SnSiO$_4$ (space group I4$_1$md, tetragonal)
functional: HSE06@PBE
theoretical E$_g$: 4.39 eV

tungsten disulfide (WS$_2$) (space group P6$_3$/mmc, hexagonal), freestanding sheet, 2-layer
functional: r2SCAN+rVV10
theoretical E$_g$: 1.59 eV
expt.: WS2 (P63/mmc): optical gap = 1.98 eV (nanostructure, 1 layer, room-temperature photoluminescence)

Hf$_3$ZrO$_8$ (space group P$\bar{4}$2m, tetragonal)
functional: GW (G0W0@PBE)
theoretical E$_g$: 6.06 eV

Y2O3 (space group P-421c)
functional: HSE06@PBE
theoretical E$_g$: 4.98 eV
expt.: Y2O3 (Ia-3): band gap = 5.6 eV (approximate value)

chalcopyrite copper gallium diselenide, (110)-oriented surface, slab thickness = 17.7 Å
functional: r2SCAN
theoretical E$_g$: 1.07 eV
expt.: bulk CuGaSe2 (chalcopyrite, I-42d): band gap = 1.68 eV (300 K)

germanium monoxide (GeO) (space group P4/nmm, tetragonal)
functional: HSEsol
theoretical E$_g$: 1.85 eV

Cs$_2$Y$_2$Cd$_2$Te$_5$Se (space group Amm2, orthorhombic)
functional: PBE
theoretical E$_g$: 1.51 eV

B1 cadmium oxide, (110)-oriented surface, slab thickness = 20.3 Å
functional: rSCAN
theoretical E$_g$: 0.00 eV
expt.: bulk CdO (Fm-3m): optical gap = 2.5 eV

Y$_2$Sc$_3$InN$_6$ (space group C2/m, monoclinic)
functional: PBE0
theoretical E$_g$: 2.26 eV

beta-gallium selenide (space group P6$_3$/mmc, hexagonal)
functional: PBE0@PBE
theoretical E$_g$: 2.31 eV
expt.: band gap = 2.0 eV

HZO (HfZrO$_4$) (space group Pmmn, orthorhombic), (100)-oriented surface, slab thickness = 7.1 Å
functional: HSE06@PBE
theoretical E$_g$: 5.40 eV

LiCuHBr (space group R3m, rhombohedral), (11$\bar{2}$0)-oriented surface, slab thickness = 7.5 Å
functional: HSE03
theoretical E$_g$: 3.66 eV